Computed values

rhombohedral TlInV<sub>2</sub>O<sub>6</sub> (space group R3); DFT (PBEsol); atomic volume 24.1 Å³/atom
rhombohedral InGaS<sub>3</sub> (space group R32), neutral In antisite on the Ga site, supercell size: 30 atoms; r2SCAN0 (remark: doubtful: the k-points may have missed a band edge, or a crossing of bands); computed width of the largest electronic gap close to E<sub>F</sub> 2.782 eV; computed HOMO-LUMO gap 2.782 eV [observed: undoped InGaS3 (P61): band gap = 2.73 eV (imaging spectroscopic ellipsometry)]